DFT results

According to GGA-PBE, Zr2TiVC4 in Pmmm (+3% uniaxial strain along [100]) has a near-Fermi-level density of states (DOS, window half-width ≈ 0.2 eV) of 0.327 states/eV per atom, a strain energy of 12.15 meV atom⁻¹ and a uniaxial stress (tension positive) of 11.32 GPa.
At the DFT-LDA level, Ge2Sc2O5 in P-3m1 shows a V/N of 12 Å^3/atom.
At the MACE-MPA-0 (machine-learned potential) level, HfTiB4 in P6/mmm (+3.6% uniaxial strain along [0001]) shows a V/N of 10 Å^3/atom.
At the PET-OMat-S (machine-learned potential) level, NbPt2Si3 in Pmc21 shows a B_0 of 164 GPa.
According to SCAN, Hf2SnGeO8 in Cmmm (+1% biaxial strain in the (001) plane) has an electron effective mass of 0.35 m_0.
At the optB86b-vdW level, Cu2MnSnTe4 in I-42m (remark: doubtful: it includes the strain energy of another functional's geometry) shows a ΔH_f of -0.1 eV atom⁻¹.
At the HSE06+D3(BJ) level, scandium orthotantalate (ScTaO4) in Pnc2 (+1.6% uniaxial strain along [001]) shows a calculated energy band gap of 5.2 eV.
According to DFT-LDA, thorium dodecaboride (ThB12) in Fm-3m has a V/N of 8 Å^3/atom.
At the GGA-PBE level, HfGe2SiO8 in Pmmm (remark: doubtful) shows a ⟨d_NN⟩ (Hf site, 6-fold coordination) of 2.038 Å.
According to MACE-MPA-0 (machine-learned potential), GeSn8C in Imm2 has a B_0 of 53 GPa.
According to r²SCAN+rVV10, Sn2OS in P-4m2 has a calculated energy band gap of 0.3 eV.
At the GGA-PBE level, Ru2CoNiSi8 in R3m (at 12 GPa) shows a near-Fermi-level density of states (DOS, window half-width ≈ 0.4 eV) of 0.325 states/eV per atom.
At the optB86b-vdW level, a 2D slab of WMoS2Se2 (+1.5% biaxial strain in its plane) shows a calculated energy band gap of 1.3 eV.
According to GGA-PBEsol, SiC in Cm (+1.6% uniaxial strain along [010]) has a V/N of 11 Å^3/atom. Experiment gives unstrained SiC (27-layer polytype, R3m) a volume of 10.34 Å³/atom (diffraction).
At the GGA-PBEsol level, In2Ga2As3Sb in Cm (-1.5% biaxial strain in the (001) plane) shows a V/N of 26 Å^3/atom.
At the r²SCAN level, Sr2TiMnO6 in P4/mmm (remark: not the ground state; doubtful) shows a near-Fermi-level density of states (DOS, window half-width ≈ 0.2 eV) of 0.052 states/eV per atom and a spin polarisation of the electronic states near the Fermi level of -26.47 %.